Simulation summary

Compound; Symmetry; System; experiment; Theory; Remark; Result
NaFePtO4; P2_1/c; -; -; r2SCAN+U; -; "D_calc 7.50 g/cc; E_hull (compound itself excluded from the hull) -24 meV atom⁻¹"
silica; R-3c; -; SiO2 (rutile (stishovite), P42/mnm): highest zone-centre phonon = 967 cm⁻¹ (Raman scattering); DFT-r2SCAN; -; "highest zone-centre vibrational wavenumber excluding the longitudinal-optical (LO) shift 1214 cm^-1; strongest IR line intensity at 770–1250 cm⁻¹ normalized to the sum over the entire spectrum 48 %; integrated intensity of the strongest infrared band in the 770–1250 cm⁻¹ region 1272 km/mol per formula unit; volume-normalized sum of IR mode intensities from 770 to 1250 cm⁻¹ 56.51 km/mol per Å³; frequency of the strongest IR mode between 770 and 1250 cm⁻¹ 1075 cm^-1"
Ag2PdPtS4; Pbam; -; -; DFT-HSE06; -; "computed smallest direct gap 1.54 eV; D_calc 6.87 g/cc"
Cs4Sc2S5; P-1; -; -; DFT-r2SCAN; -; "D_calc 3.20 g/cc; E_hull (compound itself excluded from the hull) 34 meV atom⁻¹; E_coh per atom 4.09 eV per atom"
InGa3S4; P21/m; -; -; r2SCAN+rVV10; -; formation energy from the elements -0.74 eV per atom
Cs3RbTe3S3; P1; -; -; r2SCAN+rVV10; -; average volume per atom 37.1 Å³/atom
AgIr3O8; C2/m; spin polarization neglected; -; DFT-r2SCAN; -; average volume per atom 11.0 Å³/atom
TaZn5; Cmmm; -; -; DFT-r2SCAN; -; formation energy from the elements -0.02 eV per atom
MgAl4HfN6; Cm; -; -; DFT-r2SCAN; without LO-TO splitting; highest optical phonon frequency at Γ 765 cm^-1
NaBO2; R-3c; -; -; DFT-HSE06; -; computed E_gap 4.86 eV
InGa3N4; P63mc; -; -; DFT-r2SCAN; -; "G 93 GPa; Young's modulus E 239 GPa"
Sc2Ti3B10; P6/mmm; -; -; DFT-r2SCAN; -; computed E_gap 0.00 eV
TlSiTe3; R-3; -; -; DFT-r2SCAN; -; formation energy from the elements -0.12 eV per atom
Al2WO6; P6/mcc; -; -; r2SCAN0; -; "high-frequency dielectric constant 2.62; frequency of the lowest Γ-point optical mode 16 cm^-1; ω_max(Γ) with LO–TO splitting 1006 cm^-1"
CoBeB; P-62m; -; -; DFT-r2SCAN; -; net magnetic moment μ 0.00 μ_B/atom
NdOF; Pnma; -; NdOF (R-3m): volume = 14.74 Å³/atom (diffraction); r2SCAN+rVV10; -; average volume per atom 13.7 Å³/atom